ordered GaTe₀.₅Se₀.₅ (P3̄m1, trigonal)
functional: PBEsol+D3(BJ)
computed band gap: 0.2 eV
measured: GaTe0.5Se0.5 (alloy, monoclinic, C2/m): band gap = 1.8 eV (nanostructure, photoluminescence)

ordered Cd₀.₅Zn₀.₅O (R3m, rhombohedral)
functional: DFT (LDA)
lowest optical phonon at the zone centre (negative if imaginary): 55.66 cm⁻¹